* Ni3Pb2S2 in R-3m, Cd incorporated on the Pb sublattice (8-fold site), sublattice concentration 1/8: r²SCAN lattice parameter a 5.579 Å, lattice parameter c 13.69 Å, average of the 8 shortest interatomic distances from the doping site 2.839 Å, ΔV_atom/V_atom -1.051 %
* Li2CdPd in Fm-3m, neutral vacancy on the Pd sublattice, 32-atom supercell: r²SCAN D(E) averaged from about 0.4 eV below to about 0.4 eV above EF 0.320 states/eV per atom
* PtSeTe in P3m1, 2D slab, number of layers: 4: r²SCAN+D3(BJ)-ATM (remark: doubtful) work function Φ 4.2 eV
* ordered Cd0.5Zn0.5Br2 in P-1: PBE+D3(BJ) volume per atom 27 A^3/atom
* W2MoSi6 in Fmmm, Ge substituting for Si (next to 3 Mo, 5 Si and 2 W), 1 in 18: r²SCAN D(E) averaged from about 0.4 eV below to about 0.4 eV above EF 0.102 states/eV per atom
* In2Ga4P2Sb3As in P1: GGA-PBEsol mixing enthalpy with respect to Imm2 InGa2PAs2 and Imm2 InGa2PSb2 7.822 meV per atom
* ferroelectric LN in R3c: GGA-PBE volume per atom 11 A^3/atom; vs experiment: volume = 10.62 Å³/atom (293 K, diffraction)
* Sn3STe2 in P-3m1, (10-10)-oriented surface, 3.7 Å thick film: GGA-PBEsol surface energy per unit area 0.5 J m⁻²
* MoWO4Cl4 in Pm: rev-vdW-DF2 formation energy -1.7 eV/atom
* CuGa2SiN4 in P-6m2, B substituting for Si, 1 in 4: MACE-MPA-0 (machine-learned potential) ΔE_sub 3.3 eV
* α-NiS in P63/mmc, (11-20) surface, 3.4 Å film: GGA-PBE work function Φ 4.9 eV
* ordered Ta0.5Nb0.5As0.5P0.5 in Imm2, (0 1 0)-oriented surface, 8.5 Å thick film: optB88-vdW work function Φ 4.5 eV
* rock-salt rubidium fluoride in Fm-3m: GGA-PBEsol average high-frequency dielectric constant 2.141, n∞ (orientational average) 1.463, extraordinary minus ordinary refractive index 0.000; vs experiment: electronic permittivity = 1.96, refractive index = 1.396 (at 589 nm, 298 K)
* ordered NiGe0.5Si0.5 in Pmc2_1: r²SCAN (remark: doubtful: it includes the strain energy of another functional's geometry) formation energy -0.4 eV/atom
* Ru2PtNi in Cm, (010) surface, 5.3 Å film: r²SCAN (remark: doubtful: it includes the strain energy of another functional's geometry) surface energy per unit area 2.6 J m⁻²
* La3Sn4 in P21/m, Ga substituting for Sn (next to 7 La and 2 Sn), 1 in 16: r²SCAN+rVV10 D(E) averaged from about 0.4 eV below to about 0.4 eV above EF 0.491 states/eV per atom